DFT results

indium gallium selenide (In2GaSe4), nanosheet, bilayer, 180° twist, Se on top of Se by rev-vdW-DF2 -> computed energy gap 0.00 eV
tungsten ditelluride (WTe2), nanosheet, bilayer, one layer rotated by 180°, Te at the hollow site by rev-vdW-DF2 -> CBM depth below vacuum 3.86 eV
InS, sheet by HSE06@PBE -> computed Eg^dir 2.739 eV
TaMo2 in Fmmm by r2SCAN -> computed energy gap 0.00 eV
ZnGeAsP in No. 81, superlattice with a 2 + 2 repeat by LDA -> atomic volume 20.9 A^3/atom
FeB-type zirconium monosilicide by PBEsol -> ρ 5.723 g/cm³, mean NN distance 2.589 Å, lattice parameter a 6.949 Å, cell length b 3.774 Å, c-axis lattice parameter 5.279 Å, average distance d_avg from Zr to the 7 nearest atoms 2.769 Å; vs observed: density = 5.66 g/cm³ (FeB type), a = 6.968, b = 3.778, c = 5.291 Å (diffraction, on the paper's own axes)
lead iodide (PbI2), nanosheet, two monolayers stacked with a 180° twist, iodine above deeper-lying iodine by PBE+D3(BJ) -> IP 6.25 eV
Ag2CuAuPd2Sn2 in No. 6, superlattice with a 1 + 1 repeat by MACE-MPA-0 (machine-learned potential) (remark: doubtful: it relaxed to a cell whose proportions differ from the given one's by over 8%) -> ΔEf -0.18 eV per atom
aluminum antimonide (AlSb) by MS2 -> ΔEf -0.24 eV per atom; vs observed: formation enthalpy = -50.2 kJ/mol, or -0.26 eV/atom (zincblende, 300 K)
LaLuTa2O8 in P-1, 2 + 2 superlattice by SevenNet-0 (machine-learned potential) -> atomic volume 13.0 A^3/atom
SnSiO4 in P-421m by PBEsol -> atomic volume 9.9 A^3/atom
ordered Si0.5Ge0.5C3 in No. 115, superlattice with a 1 + 1 repeat by r2SCAN -> orientationally averaged effective hole mass (harmonic average) 0.409 m_0
ZrSnSe2S2 in No. 35, superlattice with a 4 + 4 repeat by PET-OMat-S (machine-learned potential) -> ΔEf -0.75 eV per atom
WMoSe4 in P-6m2 by rVV10 -> atomic volume 21.4 A^3/atom
Mg3O2Se in No. 164 by PBEsol -> atomic volume 12.7 A^3/atom
Pt2Ni2GeSi3 in No. 6 by PBE -> N(E) within ~0.4 eV of EF 0.263 states/eV per atom
Pb2Cd2Se2TeS in Pm, 1 + 1 superlattice by r2SCAN -> average distance d_avg from Te to the 6 nearest atoms 3.104 Å, average distance d_avg from S to the 6 nearest atoms 2.942 Å
Sn2Ge2S3Se4Te in No. 156, superlattice with a 2 + 2 repeat by r2SCAN+D3(BJ) -> ρ 5.349 g/cm³, mean NN distance 2.597 Å, lattice parameter a 3.674 Å, c-axis lattice parameter 24.50 Å, average distance d_avg from Sn to the 6 nearest atoms 2.678 Å, average distance d_avg from Ge to the 6 nearest atoms 2.558 Å
InGaSSe, nanosheet, bilayer, parallel stacking, Se over S by PBE+D3(BJ) -> adhesion energy between the two layers 0.196 J m-2
Ba2Cd2BiAsF2 in No. 99, superlattice with a 1 + 1 repeat by PBEsol (remark: doubtful: it includes the strain energy of another functional's geometry) -> ΔEf -1.77 eV per atom
Al3Ga3P4As2 in No. 8, superlattice with a 2 + 2 repeat by PBEsol -> atomic volume 21.1 A^3/atom
cesium potassium cadmium antimonide (CsK3Cd4Sb4) in No. 10 by PET-MAD-S 1.6+D3(BJ) (machine-learned potential) -> G_VRH 18.34 GPa, E_Hill 44.20 GPa, maximum zone-centre vibrational frequency of the computational cell 169.3 cm^-1
bismuth telluride (Bi2Te3), nanosheet by HSE06 -> computed Eg^dir 1.821 eV
SrPbBiTaO6 in Amm2, 2 + 2 superlattice by r2SCAN -> computed energy gap 1.70 eV
WSSe, sheet, two layers, turned 180°, S over a hollow by r2SCAN+D3(BJ)+SOC (remark: doubtful) -> CBM depth below vacuum 3.41 eV
Mg3SbAs in No. 10, superlattice with a 1 + 1 repeat by PBEsol -> atomic volume 23.5 A^3/atom
cobalt nickel telluride (CoNiTe4) in No. 164, superlattice with a 1 + 1 repeat by AM05 -> N(E) within ~0.4 eV of EF 0.599 states/eV per atom
VSSe, nanosheet, bilayer, 180° twist, Se on top of Se by LDA (VWN) -> N(E) within ~0.2 eV of EF 0.850 states/eV per atom, largest on-site spin moment 0.000 μ_B
boron phosphide (BP), nanosheet, untwisted bilayer, B facing a hollow of the other layer by r2SCAN+rVV10 -> lattice parameter a 3.199 Å, mean NN distance 1.847 Å, out-of-plane distance between the outermost atoms 3.752 Å, interlayer separation d (center to center) 3.746 Å
molybdenum vanadium sulfide (MoVS4) in No. 187 by vdW-DF-cx -> N(E) within ~0.4 eV of EF 0.354 states/eV per atom, DOS spin polarization near EF -10.19 %, largest on-site spin moment 0.472 μ_B
gallium phosphide (GaP) by PBE+D3 -> orientationally averaged effective hole mass (harmonic average) 0.205 m_0; vs observed: hole mass = 0.67 m_e (sphalerite)
cadmium fluoride (CdF2), nanosheet, parallel-stacked bilayer, F on top of F by LDA -> CBM depth below vacuum 5.82 eV